Q: What does r2SCAN give for hexagonal FrScSe2(11-20) surface (P63/mmc) (d_slab = 8.0 Å)?
A: The electron affinity χ is 2.07 eV.

Q: What does r2SCAN+SOC give for Hg_Au in monoclinic Mg2AuGa2 (C2/m) (sublattice concentration 1/6)?
A: The DOS within ~0.4 eV of EF is 0.280 states/eV per atom.

Q: What does PBEsol give for a (10-11) slab of Ti3In2 (slab thickness ca. 8 Å, Miller indices {411} in the underlying cubic lattice, Al substitution at the outermost In positions)?
A: The DOS within ~0.2 eV of EF is 1.163 states/eV per atom, the spin polarization around the Fermi energy is 0.30 % and the largest local spin magnetic moment μ_spin is 0.874 μ_B.

Task: estimate the r2SCAN result for orthorhombic Cs2Pt3S4 (Fmmm).
Answer: atomic volume 27.4 Å³/atom
Experimentally, it has a volume of 26.22 Å³/atom (diffraction).

Task: estimate the LDA result for orthorhombic K2PdS2(100) surface (Immm) (d_slab = 9.0 Å).
Answer: electron work function 3.07 eV

Task: estimate the PBEsol result for hexagonal LaAgPb (P63mc).
Answer: atomic volume 26.5 Å³/atom

Task: estimate the PET-OMat-S (machine-learned potential) result for V_Ba^0 in monoclinic BaInTaO5 (C2/c) (32-atom cell, chemical potentials of the pure elements).
Answer: E_form 8.89 eV

Task: estimate the r2SCAN result for tetragonal W2Cr(100) surface (I4/mmm) (d_slab = 7.6 Å).
Answer: electron work function 4.13 eV